Computed values

crystal  symmetry  system  lab value  functional  remark  calculated energy gap [eV]
Sc2Ni9Ga  P4/mmm  -  -  HSE06 hybrid DFT  -  0.0
Ga2Al3B3N8  P-6m2  -  -  HSE06+D3(BJ)  -  2.4
thallium oxychloride  Pmmn, #59  -  -  HSE06+D3(BJ)  -  1.9
Ni6CoSi7  P4/mmm, #123  -1.5% biaxial strain parallel to (100)  -  vdW-DF2  -  0.0
ScCrW4  Cm  at 3 GPa  -  DFT (PBEsol)  -  0.0
MgTaIr2  Fm-3m, #225  -  -  MN12-SX  -  0.0
ZrMoSi  P-62m  -  -  optPBE-vdW  -  0.0
cadmium selenide  R3m, #160  -  CdSe (hexagonal, P63mc): band gap = 1.7 eV  N12  -  0.6
BeHgGe2As4  Fmm2, #42  -  -  DFT (PBEsol)  -  0.0
VNi  P4/mmm, #123  [001] axis strained uniaxially by +0.5%  -  rSCAN  -  0.0
Cs2TeO3  P321  -  -  HSE06 hybrid DFT  -  4.7
W3CrB4  Imm2, #44  [100] axis strained uniaxially by +1.5%  -  DFT (PBEsol)  -  0.0
ordered Na2Cd0.5Zn0.5Sn  C2/m, #12  -  -  HSE06 hybrid DFT  -  0.0
hcp Gd  P63/mmc  -  band gap = 0 eV (α, a metal, no gap)  r2SCAN+SOC  -  0.0
Sr4CrFeO6  C2/m, #12  [001] axis strained uniaxially by +0.8%  -  HSE06 hybrid DFT  -  1.8
AlBN2  P-4m2, #115  -  -  HSE06@PBE  -  3.9
α-nickel molybdate  -  (100) biaxial strain, ε_∥ = +2.4%, ε_⊥ = 0  unstrained NiMoO4 (C2/m): band gap = 2.0 eV  B3PW91  -  4.4
Sr4MgS5  I4/mmm, #139  -  -  DD-r2SCANH  -  3.9
Hg5SSeTe3  R3m  -1.6% biaxial strain in the (0001) plane  -  r2SCAN meta-GGA  -  0.0
ordered WSe0.25Te1.75  Pm, #6  [100] axis strained uniaxially by +2.4%  -  GW (G₀W₀@PBEsol)  -  1.0
VMo3B4  Cmc21, #36  Cmc21 atomic arrangement with 40% mixed pairs  -  HSE06 hybrid DFT  -  0.0
rock-salt mercuric oxide  Fm-3m, #225  starting from the I4/mmm structure  HgO (Pnma): band gap = 1.9 eV (powder)  HSE06 hybrid DFT  -  0.0
Gd2MoO2  I4/mmm, #139  [001] axis strained by +2%, remaining dimensions unchanged  -  HSE06 hybrid DFT  -  0.0
CrIrTe  Cmcm, #63  P = 6 GPa  -  HSE06+D3(BJ)  -  0.0
X2 phase yttrium orthosilicate  -  -1% biaxial strain parallel to (001)  unstrained Y2SiO5 (C2/c): optical gap = 6.69 eV (8 K)  HSE06 hybrid DFT  -  6.6
MnZn12  Im-3, #204  cell parameters taken from MnAl12  -  OFR2  -  0.0
Zn4P6N12S  I-43m, #217  -  -  PBE0  -  6.6
magnesium scandium sulfide thiospinel  -  -  band gap = 3.0 eV (powder, 300 K, optical)  GLLB-SC  -  3.3
Ca2MgNi4Al3  P-4m2, #115  cell parameters taken from Ca2MgPt4Al3  -  r2SCAN meta-GGA  -  0.0
ordered Sn0.2Si0.8C  P3m1, #156  -  -  SCAN  -  1.0
cobalt(II) oxide  F-43m, #216  ↑↑↓↓  -  HSE06 hybrid DFT  doubtful  2.2
Sr2FeZnO6  Fm-3m, #225  P = 9 GPa  -  r2SCAN+SOC  -  0.0